DFT results

crystal  space group  case  functional  remark  net magnetic moment μ [μB per atom]  experimental value
Sr4V3O10  C2/m  -  DFT (r2SCAN)  -  0.18  -
Fe6Co5Ni  Cmmm  +1% biaxial strain in the (001) plane  DFT (r2SCAN)  -  2.34  -
Ba3ScFeO6  R-3c  -  PBE+U  -  0.00  -
CaCu5-type LaCo5  P6/mmm  -  WC  -  1.17  saturation moment per atom 1.18 μB (CaCu5 type, 4.2 K)
SnReS4  P3m1  at 1.5 GPa  vdW-DF2  -  0.14  -
SrMnO3 (strontium manganite)  P6_3/mmc  spins ferromagnetic  RPBE  -  0.60  -
MgNi3O4  R-3m  at 6 GPa  PW91  -  0.00  -
daubréelite (iron chromium sulfide)  -  -0.5% biaxial strain in the (001) plane  DFT (PBE)  not the ground state  1.39  unstrained FeCr2S4 (spinel, Fd-3m): saturation moment per atom 0.227 μB
Gd2La3Ir2  C2/c  -  PBE+U  -  2.19  -
Ru4HgPb  P-6m2  -  WC  doubtful  0.34  -
PbVO2S  P4/mmm  at 6 GPa  DFT (PBE)  -  0.20  -
MnCo  Pm-3m  +3% biaxial strain in the (111) plane  DFT (LDA)  -  1.99  -
Ca2TiVO6  P4/mmm  -  DFT (r2SCAN)  doubtful  0.10  -
Co3Cu3Sn2  R-3m  -  DFT (PBEsol)  -  0.39  -
Pb2RuNbO6  I4/m  -  DFT (r2SCAN)  -  0.10  -
EuPd2Ge2  P4/nmm  -  DFT (PBE)  -  1.38  -
BaTi2HfO6  R32  -  DFT (PBE)  -  0.16  -
TiCr2NbO8  Cmmm  at 4 GPa  revPBE  -  0.42  -
Gd2CoTiO6  Fm-3m  -  DFT (PBEsol)  -  1.43  -
cubic perovskite SrCoO3  Pm-3m  +0.5% biaxial strain in the (001) plane  RPBE  -  0.48  SrCoO3 (Pm-3m): net moment 0.5 μB/atom (on a bulk sample)
CoI2 (cobalt(II) iodide)  C2/m  -  vdW-DF-C09  -  0.14  -
NiCdO4  Amm2  at 15 GPa  PBE+D3(BJ)  -  0.03  -
Bi2FeAlO6  R3  +1% biaxial strain in the (0001) plane  PBE+U  not the ground state  0.50  -
Sr2Co2SnO7  P-42_1m  -  DFT (r2SCAN)  -  0.00  -